cubic AlSb, (110) facet, 10.9-Å-thick slab by DFT (PBE) -> E_vac − E_CBM 4.3 eV [observed: electron affinity = 3.65 eV (single crystal, (110) face, photoelectric threshold minus gap)]
monoclinic GaIn5Se6 (space group #8), 2D sheet, layer count 1 by PBE+D3(BJ) (remark: doubtful) -> IP 5.9 eV
PtMn (space group P4/mmm) by DFT (PBE) -> average volume per atom 15 Å^3/atom [observed: volume = 14.66 Å³/atom (diffraction)]
Hf2Ag (space group I4/mmm), (100) surface, 8.0 Å film by DFT (PBEsol) (remark: doubtful: it includes the strain energy of another functional's geometry) -> specific surface energy 2.1 J/m2
orthorhombic Sc2InYN4 (space group #25) by DFT-LDA (remark: doubtful) -> low-frequency dielectric constant 59
cubic CoGe, (001) facet, 13.9-Å-thick slab by DFT-LDA -> vacuum work function 4.5 eV
cubic CsO4Cl, (001) facet, 16.2-Å-thick slab by DFT-LDA -> IP 7.3 eV
TaSiC2 (space group R3m) by DFT (PBEsol) -> lowest Γ-point phonon frequency excluding acoustic modes (imaginary reported as negative) 137.1 cm^-1
monoclinic Nb5Te2S2 (space group #12) by LAK (remark: doubtful: it includes the strain energy of another functional's geometry) -> E_f -0.6 eV per atom
orthorhombic Ti6MoZrS16 (space group #71) by DFT (PBEsol) -> average DOS within approximately ±0.4 eV of the Fermi level 0.360 states/eV per atom
tetragonal ZrBaO3 (space group #123), neutral oxygen vacancy (VO) (site 2 of 2), (001) biaxial strain ε = +1.5%, 30-atom cell, relative to the pure elements by WC (remark: doubtful: it includes the strain energy of another functional's geometry) -> E_f 6.9 eV
orthorhombic Zn3SO2 (space group #36) by DFT (PBEsol) -> computed E_gap 1.3 eV